| Crystal | Space group | System | Theory | Remark | Result | experiment |
|---|---|---|---|---|---|---|
| NbPt3 | Pm-3m | -0.5% (001) biaxial strain | BEEF-vdW | - | lowest Γ-point phonon frequency excluding acoustic modes (imaginary reported as negative) 96.99 cm⁻¹ | - |
| TiTaAlC | P63mc | - | LDA+SOC | doubtful: it includes the strain energy of another functional's geometry | formation energy from the elements -0.70 eV atom⁻¹ | - |
| Cd4LaY | F-43m | - | HSEsol | - | V/N 24.3 Å³ per atom | - |
| NaAlSe2 | C2/c | +0.8% biaxial strain in the (001) plane | DFT-r2SCAN | - | lowest Γ-point phonon frequency excluding acoustic modes (imaginary reported as negative) 60.63 cm⁻¹ | - |
| Na3La3S3Te2Se | Cm | - | SevenNet-0 (machine-learned potential) | - | lowest Γ-point phonon frequency excluding acoustic modes (imaginary reported as negative) 52.37 cm⁻¹ | - |
| Na2YSbO4 | P2/m | - | optB86b-vdW | - | m_e* 0.45 m₀ | - |
| BaPtBiO6 | P312 | -0.5% [11-20] uniaxial strain | MACE-MPA-0 (machine-learned potential) | - | lowest Γ-point phonon frequency excluding acoustic modes (imaginary reported as negative) 74.36 cm⁻¹ | - |
| copper aluminum telluride (CuAlTe2) | R-3m | - | MACE-MPA-0 (machine-learned potential) | - | formation energy from the elements -0.17 eV atom⁻¹ | - |
| CuNbO3 | C2/m | under biaxial strain of +3% in the (100) plane, other dimensions fixed | DFT-r2SCAN | - | average distance from each atom to its closest neighbor 1.865 angstrom; d_min(O–first shell) 1.799 angstrom; maximum first-shell O–neighbour separation r_max 2.088 angstrom | - |
| Ga2AlNAs2 | Cm | - | DFT-PBEsol | - | lowest Γ-point phonon frequency excluding acoustic modes (imaginary reported as negative) 77.19 cm⁻¹ | - |
| In3Ga2AlP6 | C222 | - | WC | - | formation energy from the elements -0.31 eV atom⁻¹ | - |
| YK2BiSeS3 | Pm | - | HLE17 | doubtful | m_h* (harmonic average over directions) 0.800 m₀ | - |
| WRu3C4 | R3m | - | DFT-r2SCAN | - | formation energy from the elements 0.43 eV atom⁻¹ | - |
| NaLiTe | P-62m | - | DFT (LDA) | doubtful: it includes the strain energy of another functional's geometry | formation energy from the elements -1.02 eV atom⁻¹ | - |
| ordered Mg0.5Cd0.5O | R-3m | -1% (0001) biaxial strain | MS2 | - | V/N 11.0 Å³ per atom | - |
| YInSc2Al2N6 | Cm | +3% shear strain between [001] and [010] | DFT-r2SCAN | - | average distance from each atom to its closest neighbor 2.134 angstrom; d_min(In–first shell) 2.249 angstrom; maximum first-shell In–neighbour separation r_max 2.382 angstrom | - |
| AgAl7 | P-1 | - | DFT-r2SCAN | - | unit cell dimension a 4.900 angstrom; b lattice parameter 4.956 angstrom; length of lattice vector c 5.659 angstrom; ρ 3.803 g/cm3; average distance from each atom to its closest neighbor 2.812 angstrom | - |
| GaB4P4Sb | Imm2 | - | DFT-r2SCAN | - | electronic DOS in a window of about ±0.2 eV centered on the Fermi energy 0.021 states/eV per atom | - |
| β-TaNO | P21/c | - | DFT-r2SCAN | - | ρ 10.95 g/cm3; unit cell dimension a 4.972 angstrom; b lattice parameter 5.035 angstrom; length of lattice vector c 5.186 angstrom; lattice angle β of the conventional cell 99.64 °; average Ta-site bond length (7 nearest neighbors) 2.092 angstrom | a = 4.967, b = 5.035, c = 5.183 Å (baddeleyite (monoclinic), 300 K, powder XRD, on the paper's own axes) |
| ZrTi2Nb6 | Fmmm | - | DFT-HSE06 | - | calculated energy gap 0.00 eV | - |
| full-Heusler YPd2Sn | - | pressure: 5 GPa | DFT-PBEsol | without LO-TO splitting | highest-frequency Γ mode without LO–TO splitting 186 cm⁻¹ | - |
| BaAu2GeSe4 | I222 | - | DFT-HSE06 | - | calculated lowest direct band-gap energy E_dir 1.283 eV | - |
| Hg2Cd3S5 | R3m | on the lattice of Hg2Zn3S5 | DFT-HSE06 | - | calculated lowest direct band-gap energy E_dir 1.492 eV | - |
| PtSe2O8 | C2/m | - | rVV10 | doubtful: it relaxed to a cell whose proportions differ from the given one's by over 8% | V/N 14.4 Å³ per atom | - |
| ScCo3B2 | P6/mmm | +1% uniaxial strain along [11-20] | DFT-HSE06 | - | lowest Γ-point phonon frequency excluding acoustic modes (imaginary reported as negative) 147.0 cm⁻¹ | - |
| cobalt monosilicide (CoSi) | Pnma | +1.2% (001) biaxial strain | DFT-r2SCAN | - | unit cell dimension a 5.313 angstrom; b lattice parameter 2.928 angstrom; length of lattice vector c 5.923 angstrom; ρ 6.274 g/cm3; average distance from each atom to its closest neighbor 2.275 angstrom; d_min(Co–first shell) 2.275 angstrom | unstrained CoSi (B20, P213): density = 6.5 g/cm³ |
| CdHg2Mg2Te5 | R3m | - | DFT-PBEsol | - | V/N 34.0 Å³ per atom | - |
| Ti2TaMoNb2C6 | C2 | - | vdW-DF3-opt2 | - | electronic DOS in a window of about ±0.4 eV centered on the Fermi energy 0.351 states/eV per atom | - |
| lead(IV) oxide (PbO2) | Pnnm | - | DFT-PBEsol | - | maximum first-shell Pb–neighbour separation r_max 2.181 angstrom | - |
| NbMo5PtIr | Pmm2 | - | r2SCAN+SOC | - | V/N 15.7 Å³ per atom | - |
| D019 Sc3In | - | - | PET-OMAD-S (machine-learned potential) | - | formation energy from the elements -0.33 eV atom⁻¹ | - |
| La3AuGa2 | P4/mmm | - | r2SCAN+rVV10 | - | electronic DOS in a window of about ±0.2 eV centered on the Fermi energy 0.842 states/eV per atom | - |